Computed values

r2SCAN+rVV10 predicts that K$_3$BF$_6$ (Fm-3m, no. 225) has a mean atomic volume of 13.5 Å3/atom.
HSE06 predicts that Lu$_2$S$_3$ (Pnma, no. 62) has a mean atomic volume of 20.5 Å3/atom.
r2SCAN+rVV10 gives RbPO$_3$ (P2$_1$/c, no. 14) a mean atomic volume of 16.1 Å3/atom. When it is measured, the volume is 16.50 Å³/atom (diffraction).
r2SCAN+D4 gives Ti$_2$Se (R3m, no. 160) a mean atomic volume of 17.4 Å3/atom. Measurements on Ti2Se (Pnnm) find a volume of 16.46 Å³/atom (diffraction).
PBE predicts that TiOsSi (P-62m, no. 189) has a mean atomic volume of 14.1 Å3/atom.
r2SCAN+rVV10 predicts that BiBeCl$_5$ (C2/c, no. 15) has a mean atomic volume of 26.3 Å3/atom.
r²SCAN predicts that Ba2CdS3 (Pnma) has a mean atomic volume of 28.4 Å3/atom. Experimentally, Ba2CdS3 (Pnma) has a volume of 27.77 Å³/atom (diffraction).
r2SCAN+rVV10 gives CuMnOF$_2$ (P1, no. 1) a mean atomic volume of 12.4 Å3/atom.